AlCu (P4/mmm) was studied in SevenNet-l3i5 (machine-learned potential) (remark: doubtful: it relaxed to a cell whose proportions differ from the given one's by over 8%), where its shear modulus (Hill average) equals 24.18 GPa, its Young's modulus (Hill average) equals 67.73 GPa, its elastic constant C11 equals 150.2 GPa, its elastic constant C12 equals 93.06 GPa, its elastic constant C13 equals 103.0 GPa and its elastic constant C33 equals 126.2 GPa. In experiments on AlCu (C2/m), the Young's modulus is 155 GPa.

Within PBE+U, Rb2K4Ni2O5 (rubidium potassium nickel oxide) (No. 136) is found to have a volume of 20.7 Å³ per atom.